Simulation summary

compound	space group	case	method	remark	result	observed
In2Ga3N5	R3m	-	PBEsol	-	mean atomic volume 13 Å³ per atom	-
SnLi4SiS6	Cm, No. 8	-	r2SCAN	-	harmonic average of the effective mass of holes over crystal directions 1.145 m₀	-
CdNi4Y	F-43m, No. 216	under biaxial strain of -1% in the (001) plane	LDA	-	DOS within ~0.2 eV of E_F 0.770 states/eV per atom	-
NbTaCaBaO6	F-43m, No. 216	-	AM05	-	calculated E_g 0.0 eV	-
Cu2SiSe3	Cc, No. 9	-	LDA	-	harmonic average of the effective mass of holes over crystal directions 0.182 m₀	-
ZnBa3As2O	P4/mmm, No. 123	-	optB88-vdW	-	electron effective mass 0.32 m₀	-
rhombohedral graphite (carbon)	-	-0.5% [11-20] uniaxial strain	LDA	-	mean atomic volume 8 Å³ per atom	unstrained C (R-3m): volume 8.74 Å³/atom (diffraction)
Ir3PtGe2	P-6m2, No. 187	-	PBEsol	-	ΔE_f -0.1 eV atom⁻¹	-
NbCoNiAl	P-43m	-	SevenNet-l3i5 (machine-learned potential)	-	mean atomic volume 13 Å³ per atom	-
boron trisulfide	P3121, No. 152	-	LDA	-	harmonic average of the effective mass of holes over crystal directions 1.739 m₀; G_VRH 26.61 GPa; aggregate Young's modulus Y (VRH) 64.30 GPa; elastic stiffness constant C11 80.39 GPa; elastic stiffness constant C12 25.36 GPa	-
PtTa2O6	P42/mnm	-	WC	doubtful: it includes the strain energy of another functional's geometry	ΔE_f -2.1 eV atom⁻¹	-
Pb4MgS2Se3	R-3m	-	AM05+U	-	harmonic average of the effective mass of holes over crystal directions 0.131 m₀	-
ordered CdS0.6Se0.4	Cm, No. 8	-	PBE0	-	calculated min. direct gap 2.448 eV	-
ZrTa4CrB6	P2/m, No. 10	-	PBEsol	-	softest optical mode frequency at q = 0 (negative if unstable) 135.1 1/cm	-
Pd5MnCd4	P4/mmm, No. 123	-	HSE06	not the ground state	mean atomic volume 17 Å³ per atom	-
AlNb2N	P63/mmc, No. 194	+2.4% equibiaxial strain in (10-10), other strain components zero	PBEsol	-	DOS within ~0.2 eV of E_F 0.327 states/eV per atom; E_strain 21.95 meV per atom; average in-plane stress (σ_xx + σ_yy)/2 (tensile > 0) 10.23 GPa	-